DFT results

Li₃VO₄ (space group #12)
functional: HISS
computed E_g (direct): 3.135 eV
lab value: Li3VO4 (Pmn21): optical gap 3.87 eV (single crystal, UV-visible transmission edge)